{"compound": "C5H10N2O6", "space_group": "P21", "system": "at 8 GPa", "method": "r2SCAN+D3(BJ)", "mean atomic volume [A^3/atom]": 6.9, "experimental value": "C5H10N2O6 (P21) at ambient pressure: volume 9.01 Å³/atom (80 K, diffraction)"}
{"compound": "AgGa2NiZn4", "space_group": "P4/mmm, no. 123", "method": "SevenNet-l3i5 (machine-learned potential)", "remark": "doubtful: the cell is unstable against strain in DFT", "C11 [GPa]": 90.36, "C12 [GPa]": 83.50, "C13 [GPa]": 85.20, "C33 [GPa]": 167.8, "C44 [GPa]": 20.53}
{"compound": "NbS2Se2Sn", "space_group": "C2/m, no. 12", "system": "+1.5% shear strain between [010] and [001]", "method": "HSE06+D3(BJ)", "calculated Eg [eV]": 0.00}
{"compound": "Co3FeIn4Ti8", "space_group": "P1, no. 1", "system": "at 4 GPa", "method": "r2SCAN+rVV10", "density of states N(E) averaged over approximately EF ± 0.4 eV [states/eV per atom]": 0.811}
{"compound": "C22I14", "space_group": "C2/m, no. 12", "method": "HSE06+D3", "calculated minimum direct band gap [eV]": 2.139}
{"compound": "GaLa4Zn2", "space_group": "R-3m, no. 166", "method": "DFT-HSE06", "calculated Eg [eV]": 0.00}
{"compound": "Au4Si", "space_group": "I4/m, no. 87", "method": "HISS+SOC", "mean atomic volume [A^3/atom]": 16.9}
{"compound": "Ag3AuTe2", "space_group": "I4_132, no. 214", "method": "DFT-r2SCAN", "electron band mass [m0]": 0.27}
{"compound": "TlGeTe3", "space_group": "P21/m", "system": "at 0.5 GPa", "method": "DFT-r2SCAN", "remark": "doubtful: the cells may differ in a second way, such as a distortion that only some of them made, so their differences needn't come from the stated change", "ρ [g/cm3]": 7.163, "average nearest-neighbor distance [Å]": 3.004, "d_min(Te–first shell) [Å]": 2.863, "maximum distance from Te to its first-shell neighbors [Å]": 3.665, "ΔV/V0 [%]": -3.828}
{"compound": "Co2PtSc", "space_group": "P4/mmm, no. 123", "method": "SevenNet-0 (machine-learned potential)", "remark": "doubtful: it relaxed to a cell whose proportions differ from the given one's by over 8%; without LO-TO splitting", "highest phonon wavenumber at q = 0 (without LO–TO splitting) [1/cm]": 199}
{"compound": "CPbTa3", "space_group": "Cmcm, no. 63", "method": "DFT (LDA)", "remark": "doubtful: it includes the strain energy of another functional's geometry", "formation energy [eV per atom]": -0.12}
{"compound": "Na5AgAs2S8", "space_group": "Pm", "system": "+0.75% uniaxial strain along [010]", "method": "r2SCAN+D3(BJ)", "calculated minimum direct band gap [eV]": 2.095}